MgCd2TeS2 (Cc) by r2SCAN meta-GGA → cell volume per atom 27.4 Å³ per atom
CdZn2TeSe2 (P3m1) by DFT (PBE) → cell volume per atom 27.6 Å³ per atom
TiSi4C5 (R3m, no. 160) by DFT (PBE) → cell volume per atom 11.0 Å³ per atom
MgZn2O3 (Cmc2_1, no. 36) by SevenNet-0+D3(BJ) (machine-learned potential) → cell volume per atom 12.1 Å³ per atom
BaSrBiSb5 (P4/mmm, no. 123) by DFT (PBE) → cell volume per atom 31.2 Å³ per atom
ordered Sn0.5Ge0.5 (I-4m2, no. 119) by PET-OMAD-S (machine-learned potential) → cell volume per atom 28.5 Å³ per atom
ordered Sn0.5Si0.25Ge0.25O2 (Immm, no. 71) by rigid-ion Morse (force field) → cell volume per atom 10.4 Å³ per atom
ordered ZnSn0.5Ge0.5O3 (C2/m, no. 12) by DFT-LDA → cell volume per atom 11.2 Å³ per atom
Sc3InN4 (Pmmm) by r2SCAN meta-GGA → cell volume per atom 11.7 Å³ per atom
ordered PbSe0.5Te0.5 (Pmc2_1, no. 26) by DFT (PBEsol) → cell volume per atom 32.0 Å³ per atom
In3P2As (P3m1) by r2SCAN meta-GGA → cell volume per atom 26.6 Å³ per atom
Zr2S3O (Pmc2_1, no. 26) by DFT (PBEsol) → cell volume per atom 15.5 Å³ per atom
ordered Ba0.5Sr0.5TiO3 (I4mm, no. 107) by DFT (PBE) → cell volume per atom 12.8 Å³ per atom
B2 TiZn by PET-MAD-S 1.6 (machine-learned potential) → cell volume per atom 15.3 Å³ per atom
B2Al2P3As (Amm2, no. 38) by DFT (PBEsol) → cell volume per atom 16.3 Å³ per atom
YLuO3 (R32, no. 155) by DFT (PBE) → cell volume per atom 14.4 Å³ per atom
ordered Sn0.5Ge0.5Se0.5Te0.5 (R3m, no. 160) by DFT (PBEsol) → cell volume per atom 26.4 Å³ per atom
Tl4InGa3Se8 (P-42m) by DFT (PBEsol) → cell volume per atom 25.8 Å³ per atom
scandium tantalate (I4_1md, no. 109) by DFT (PBEsol) → cell volume per atom 11.7 Å³ per atom
Sn2SSe3 (Pc) by PET-OMat-S+D3(BJ) (machine-learned potential) → cell volume per atom 25.0 Å³ per atom
chalcopyrite CdGeP2 (I-42d) by DFT (PBEsol) → cell volume per atom 22.2 Å³ per atom [measured: volume 22.15 Å³/atom (diffraction)]
Cd6Mg5HgS6Te6 (P31m, no. 157) by r2SCAN meta-GGA → cell volume per atom 29.3 Å³ per atom
PdPtGe (Pm, no. 6) by PET-OMat-S (machine-learned potential) → cell volume per atom 15.7 Å³ per atom
ordered Hf0.25Zr0.75O2 (I-42m, no. 121) by r2SCAN meta-GGA → cell volume per atom 11.2 Å³ per atom
Ge2Si (C2/m, no. 12) by PET-OMat-S (machine-learned potential) → cell volume per atom 22.5 Å³ per atom
Cs3RbLi2In2Cl12 (R3m) by r2SCAN meta-GGA → cell volume per atom 27.8 Å³ per atom
TiSnSe (P3m1) by MACE-MPA-0 (machine-learned potential) → cell volume per atom 21.6 Å³ per atom
PAsO4 (Pnma, no. 62) by rev-vdW-DF2 → cell volume per atom 12.5 Å³ per atom [measured: volume 12.71 Å³/atom (diffraction)]
TaNbC2 (P-6m2) by PET-MAD-S 1.6 (machine-learned potential) → cell volume per atom 13.1 Å³ per atom
ordered YTa0.5Nb0.5O4 (P-1, no. 2) by MACE-MPA-0 (machine-learned potential) → cell volume per atom 13.5 Å³ per atom
hcp Ru (P63/mmc) by AM05 → cell volume per atom 13.2 Å³ per atom [measured: volume 13.55 Å³/atom (diffraction)]
ordered CdSe0.5S0.5 (P-4m2, no. 115) by r2SCAN meta-GGA → cell volume per atom 27.2 Å³ per atom